Pd / GFN1-xTB (tight binding) / average volume per atom 15.8 A^3/atom; vs expt.: volume = 14.75 Å³/atom (diffraction)
SiSn (P6₃mc, #186) / GFN1-xTB (tight binding) / average volume per atom 27.5 A^3/atom
Sr2Pd2In (C2/c), +3% biaxial strain in the (100) plane / DFT (PBEsol) / average volume per atom 25.7 A^3/atom; vs expt.: unstrained Sr2Pd2In (C2/c): volume = 25.54 Å³/atom (diffraction)
ilmenite MgO₃Ti / DFT-LDA / average volume per atom 10.0 A^3/atom; vs expt.: volume = 10.26 Å³/atom (diffraction)
In2GaAl2P5 (Cm) / GFN1-xTB (tight binding) / average volume per atom 23.3 A^3/atom
B2 TiZn / DFT (PBEsol) / average volume per atom 14.9 A^3/atom
Fe2GeSi (P21), at 4.5 GPa / DFT (PBE) / average volume per atom 11.6 A^3/atom
MoSe₃TeW (P3m1, #156) / r2SCAN+rVV10 / average volume per atom 21.9 A^3/atom